Calculated properties

Compound, Symmetry, System, Method, Computed energy gap [eV], expt.
Ba2ScRuO6, R-3m, at the lattice parameters of Ba2LaRuO6, HSE, 1.98, -
Ta2NbC2, C2/c, -, WC, 0.00, -
SnPt2Se6, P-3m1, P = 8 GPa, r2SCAN+D3(BJ), 0.00, -
YSH, P-6m2, -, DD-r2SCANH, 2.85, -
ZrTa, P4/nmm, at the lattice parameters of ZrMo, SOGGA, 0.00, -
Na2CdSiSe2Te2, C2, at the lattice parameters of Ag2CdSiSe2Te2, SCAN+rVV10, 1.45, -
AgNCO, Cmcm, +0.8% equibiaxial strain in (010), RS-DDH, 4.03, unstrained AgNCO (Cmcm): optical gap 4.0 eV (optical)
CaLuZn, I4mm, at the lattice parameters of CaLaZn, HSE, 0.00, -